Simulation summary

Calculations on hexagonal Pd2Ge in P-62m with vdW-DF3-opt2 yield a magnetic moment of 0.00 μB per atom.
Calculations on ZrIr in Pm-3m with r²SCAN+D4 yield a magnetic moment of 0.00 μB per atom.
Calculations on rhombohedral BiFeO3 with AM05 yield an effective isotropic shear modulus μ of 33.6 GPa, a polycrystalline Young's modulus E of 91.2 GPa, an orientation-averaged Poisson's ratio of 0.357, an elastic tensor component C11 of 211 GPa, an elastic tensor component C12 of 125 GPa and an elastic tensor component C13 of 51.1 GPa. Experiment gives it a C11 of 215 GPa (by acoustic pump-probe spectroscopy, on a single crystal).
With LDA, Reuss's bound, as under hydrostatic pressure, we obtain for rhombohedral Sb a bulk elastic modulus of 46 GPa. Experiment gives it a bulk modulus of 39.7 GPa (298 K, high-pressure X-ray diffraction).
With AM05, we obtain for B6 Ba1 in Pm-3m an effective isotropic shear modulus μ of 134 GPa, a polycrystalline Young's modulus E of 310 GPa, an orientation-averaged Poisson's ratio of 0.155, an elastic tensor component C11 of 400 GPa, an elastic tensor component C12 of 25.3 GPa and an elastic tensor component C13 of 25.3 GPa. Experimentally, B6 Ba1 (Pm-3m) has a Young's modulus of 385 GPa (298 K).
With HISS, we obtain for rock-salt SmTe (explicit 4f valence electrons, structure from r²SCAN+U) a calculated band gap Eg of 1.44 eV. In experiments on it, the band gap is 0.63 eV (cubic, 4f-5d transition).
Calculations on rock-salt PbSe in Fm-3m with HSE06+D3 yield an elastic tensor component C33 of 154 GPa, an elastic tensor component C44 of 18.6 GPa and an elastic tensor component C66 of 18.6 GPa. Experimentally, it has a C44 of 15.9 GPa (rock salt, 298 K).
With PBE+U, we obtain for β-Ag2MoO4 a high-frequency dielectric constant of 5.07.
Calculations on rock-salt NiO with PBE+D3 (remark: D3 may have made this false) yield a highest zone-center phonon frequency with LO-TO splitting of 434 1/cm and an ωLO(Γ) of 434 1/cm. Measurements on NiO (Fm-3m) find a zone-centre LO phonon of 580 cm⁻¹ (298 K, green NiO, infrared).
Calculations on Ba2ZnWO6 in Fm-3m with r²SCANh yield a calculated smallest valence-to-conduction band separation at the same k-point of 4.39 eV.
Calculations on NiB in Cmcm with MS2 yield a volume of 7.9 Å^3/atom. When it is measured, the volume is 8.02 Å³/atom (diffraction).
Calculations on aragonite (CaCO3) (at the r2SCAN geometry) with r²SCAN with independent particles and r²SCAN's gap, at 589 nm yield a real part of the refractive index of 1.74 and a Δn of 0.212. When CaCO3 (Pnma) is measured, the refractive index is 1.633 (aragonite, single crystal, at 589 nm, mean of the principal indices) and the size of the birefringence is 0.155 (aragonite, at 589 nm, gamma minus alpha).